| crystal | space group | case | method | remark | result | experiment |
|---|---|---|---|---|---|---|
| ScGeSbTe4 | F222 | F222 order | GGA-PBEsol | - | a-axis lattice constant 8.362 Å; lattice parameter b 8.375 Å; lattice constant c 11.71 Å; mass density 6.072 g/cm^3; mean nearest-neighbor separation 2.919 Å | - |
| monoclinic Se1 Sn3 Te2 | C2/m | uniaxial [010] strain of -1.6% | r²SCAN | - | a-axis lattice constant 7.685 Å; lattice parameter b 13.08 Å; lattice constant c 7.679 Å; mass density 6.287 g/cm^3; mean nearest-neighbor separation 3.068 Å; shortest Sn nearest-neighbour distance 3.030 Å | - |
| rhombohedral aluminium antimonide | R-3m | - | GGA-PBEsol | doubtful: the k-mesh, or the interpolation on it, may be too coarse | a-axis lattice constant 3.223 Å; lattice constant c 14.90 Å; mass density 5.529 g/cm^3; mean nearest-neighbor separation 3.103 Å | AlSb (F-43m): density 4.28 g/cm³ |
| monoclinic Bi9 Gd4 Ni1 Zr1 | P2/c | - | PBE+U | - | a-axis lattice constant 9.724 Å; lattice parameter b 9.217 Å; lattice constant c 13.75 Å; lattice parameter β (conventional cell) 135.0 ° | - |
| BaTiNi2Sb2 | R3m | +2% uniaxial strain along [0001] | GGA-PBEsol | - | a-axis lattice constant 4.237 Å; lattice constant c 25.65 Å; mass density 6.821 g/cm^3; mean nearest-neighbor separation 2.564 Å; shortest Ni nearest-neighbour distance 2.277 Å; d_max from Ni to its first coordination shell 2.602 Å | - |
| BeCdNCl | P3m1 | at 10 GPa | GGA-PBEsol | - | a-axis lattice constant 3.439 Å; lattice constant c 5.816 Å; mass density 4.764 g/cm^3; mean nearest-neighbor separation 1.826 Å; shortest Cd nearest-neighbour distance 2.104 Å; d_max from Cd to its first coordination shell 2.104 Å | - |
| tetragonal C1 Mg2 P1 Y1 | P4mm | - | r²SCAN | - | a-axis lattice constant 4.125 Å; lattice constant c 5.379 Å; mass density 3.275 g/cm^3; mean nearest-neighbor separation 2.287 Å | - |
| monoclinic Al2 Ga1 In1 O6 | Cm | - | DFT-LDA | - | a-axis lattice constant 11.36 Å; lattice parameter b 2.984 Å; lattice constant c 6.178 Å; mass density 5.497 g/cm^3; mean nearest-neighbor separation 1.869 Å; lattice parameter β (conventional cell) 105.2 ° | - |
| monoclinic N3 Ti1 Zr2 | C2/m | uniaxial [010] strain of -2.4% | GGA-PBE | - | a-axis lattice constant 16.64 Å; lattice parameter b 3.102 Å; lattice constant c 5.528 Å; mass density 6.730 g/cm^3; mean nearest-neighbor separation 2.207 Å; shortest N nearest-neighbour distance 2.153 Å | - |
| orthorhombic Na2 O2 Pt1 | Immm | uniaxial [001] strain of +0.5% | GGA-PBE | - | a-axis lattice constant 3.171 Å; lattice parameter b 4.637 Å; lattice constant c 9.631 Å; mass density 6.403 g/cm^3; mean nearest-neighbor separation 2.180 Å; shortest O nearest-neighbour distance 2.069 Å | Na2 O2 Pt1 (Immm): a = 3.119, b = 4.585, c = 9.588 Å (diffraction, on the paper's own axes) |
| monoclinic O6 Pb2 Se1 Te1 | Pm | uniaxial [010] strain of -1% | GGA-PBEsol | - | a-axis lattice constant 4.439 Å; lattice parameter b 5.616 Å; lattice constant c 6.694 Å; mass density 7.386 g/cm^3; mean nearest-neighbor separation 1.943 Å; shortest O nearest-neighbour distance 1.704 Å | - |
| orthorhombic barium ferroniobate | Amm2 | alternating spin-up and spin-down (001) planes | GGA-PBE | - | a-axis lattice constant 8.316 Å; lattice parameter b 5.759 Å; lattice constant c 5.768 Å; mass density 6.245 g/cm^3; mean nearest-neighbor separation 2.119 Å | - |
| tetragonal Cu2 Na3 | P4/mmm | at p = 2 GPa | GGA-PBEsol | - | a-axis lattice constant 3.585 Å; lattice constant c 15.74 Å; mass density 3.220 g/cm^3; mean nearest-neighbor separation 2.749 Å; mean first-shell distance at the Cu site 2.848 Å | - |
| trigonal Al2 C1 N1 Zr4 | P-3m1 | - | GGA-PBEsol | - | a-axis lattice constant 3.263 Å; lattice constant c 14.35 Å; mass density 5.581 g/cm^3; mean nearest-neighbor separation 2.444 Å; shortest Al nearest-neighbour distance 2.986 Å; d_max from Al to its first coordination shell 3.263 Å | - |
| orthorhombic lead(II) zirconate | Amm2 | uniaxial [010] strain of -1% | r²SCAN | - | a-axis lattice constant 4.149 Å; lattice parameter b 5.837 Å; lattice constant c 6.046 Å; mass density 7.858 g/cm^3; mean nearest-neighbor separation 2.101 Å; shortest Pb nearest-neighbour distance 2.360 Å | PbZrO3 (Amm2): a = 4.134, b = 5.89, c = 5.897 Å (diffraction, on the paper's own axes); unstrained PbZrO3 (Pbam): density 8.3 g/cm³ |
| Be15Hf6Co8 | Fm-3m | - | GGA-PBE | - | a-axis lattice constant 10.93 Å | - |
| trigonal Co9 Cu5 | P3m1 | -2.4% biaxial strain parallel to (0001) | GGA-PBEsol | - | a-axis lattice constant 2.407 Å; lattice constant c 28.95 Å; mass density 9.697 g/cm^3; mean nearest-neighbor separation 2.404 Å; shortest Cu nearest-neighbour distance 2.407 Å; d_max from Cu to its first coordination shell 2.544 Å | - |
| tetragonal Al1 In5 P6 | P-4m2 | at p = 6 GPa | GGA-PBEsol | - | a-axis lattice constant 4.013 Å; lattice constant c 16.96 Å; mass density 4.784 g/cm^3; mean nearest-neighbor separation 2.443 Å; shortest In nearest-neighbour distance 2.476 Å; d_max from In to its first coordination shell 2.485 Å | - |
| MnS | P63/mmc | - | GGA-PBE | - | a-axis lattice constant 3.545 Å; lattice constant c 5.931 Å; mass density 4.478 g/cm^3; mean nearest-neighbor separation 2.527 Å; shortest Mn nearest-neighbour distance 2.527 Å; d_max from Mn to its first coordination shell 2.527 Å | MnS (Fm-3m): density 4 g/cm³ (green form) |
| monoclinic Ge2 Li1 Na1 O10 Ta2 | C2 | at p = 2 GPa | GGA-PBEsol | - | a-axis lattice constant 6.500 Å; lattice parameter b 8.949 Å; lattice constant c 7.325 Å; mass density 5.951 g/cm^3; mean nearest-neighbor separation 1.850 Å; shortest Ta nearest-neighbour distance 1.942 Å | - |
| trigonal Co4 Ni1 Rh1 | P3m1 | uniaxial [1-100] strain of +0.75% | GGA-PBEsol | - | a-axis lattice constant 2.529 Å; lattice constant c 12.10 Å; mass density 9.890 g/cm^3; mean nearest-neighbor separation 2.446 Å; shortest Rh nearest-neighbour distance 2.510 Å; d_max from Rh to its first coordination shell 2.593 Å | - |
| trigonal Hg2 Se5 Te1 Zn4 | P3m1 | - | r²SCAN | - | a-axis lattice constant 4.151 Å; lattice constant c 20.79 Å; mass density 6.345 g/cm^3; mean nearest-neighbor separation 2.516 Å | - |
| orthorhombic Au1 I1 Te2 | Pmma | uniaxial [001] strain of +0.5% | r²SCAN | - | a-axis lattice constant 12.94 Å; lattice parameter b 4.091 Å; lattice constant c 4.830 Å; mass density 7.521 g/cm^3; mean nearest-neighbor separation 2.890 Å; shortest Au nearest-neighbour distance 2.713 Å | Au1 I1 Te2 (Pmma): a = 12.579, b = 4.056, c = 4.741 Å (diffraction, on the paper's own axes) |
| trigonal Co2 Ni2 Pd1 Pt1 | P3m1 | uniaxial [0001] strain of +0.8% | GGA-PBEsol | - | a-axis lattice constant 2.602 Å; lattice constant c 12.52 Å; mass density 12.15 g/cm^3; mean nearest-neighbor separation 2.482 Å; shortest Pt nearest-neighbour distance 2.602 Å; d_max from Pt to its first coordination shell 2.666 Å | - |
| Zr2Al3C4 | P63/mmc | - | r²SCAN | - | a-axis lattice constant 3.348 Å; lattice constant c 22.21 Å; mass density 4.796 g/cm^3; mean nearest-neighbor separation 2.108 Å; shortest Al nearest-neighbour distance 1.933 Å; d_max from Al to its first coordination shell 2.050 Å | Zr2Al3C4 (P63/mmc): a = 3.34 Å (film, in-plane X-ray diffraction); Zr2Al3C4 (P63mc): density 4.73 g/cm³ (ceramic) |
| hexagonal Ge1 Pd4 Si1 | P-6m2 | at p = 3 GPa | GGA-PBEsol | - | a-axis lattice constant 4.195 Å; lattice constant c 5.529 Å; mass density 10.37 g/cm^3; mean nearest-neighbor separation 2.525 Å; shortest Si nearest-neighbour distance 2.422 Å; d_max from Si to its first coordination shell 2.422 Å | - |
| trigonal I6 Pb2 Sn1 | P-3m1 | - | rVV10 | - | a-axis lattice constant 4.587 Å; lattice constant c 20.85 Å; mass density 5.659 g/cm^3; mean nearest-neighbor separation 3.265 Å; shortest Sn nearest-neighbour distance 3.242 Å; d_max from Sn to its first coordination shell 3.242 Å | - |
| hexagonal Ca3 H7 Re1 | P6_3/mmc | - | GGA-PBEsol | - | a-axis lattice constant 5.150 Å; lattice constant c 12.08 Å; mass density 3.752 g/cm^3; mean nearest-neighbor separation 1.964 Å | - |
| trigonal As1 Cd1 Cl1 Zn1 | P3m1 | - | PBE+D3(BJ) | - | a-axis lattice constant 4.390 Å; lattice constant c 6.489 Å; mass density 4.418 g/cm^3; mean nearest-neighbor separation 2.492 Å | - |
| hexagonal-diamond Ge | P63/mmc | +3.6% biaxial strain in the (0001) plane | GGA-PBEsol | - | a-axis lattice constant 4.151 Å; lattice constant c 6.537 Å; mass density 4.946 g/cm^3; mean nearest-neighbor separation 2.486 Å; shortest Ge nearest-neighbour distance 2.486 Å; d_max from Ge to its first coordination shell 2.521 Å | Ge (P63/mmc): a = 3.986, c = 6.577 Å (nanostructure, synchrotron X-ray diffraction); unstrained Ge (Fd-3m): density 5.3 g/cm³ (grey-white form) |
| orthorhombic Mn1 Ta1 Zn1 | Ama2 | - | GGA-PBE | - | a-axis lattice constant 7.947 Å; lattice parameter b 8.522 Å; lattice constant c 5.000 Å; mass density 11.82 g/cm^3; mean nearest-neighbor separation 2.438 Å | - |
| CsTlP2S6 | Imm2 | +2.4% biaxial strain in the (100) plane | GGA-PBEsol | - | a-axis lattice constant 7.043 Å; lattice parameter b 9.280 Å; lattice constant c 8.561 Å; mass density 3.511 g/cm^3; mean nearest-neighbor separation 2.295 Å; shortest S nearest-neighbour distance 1.981 Å | - |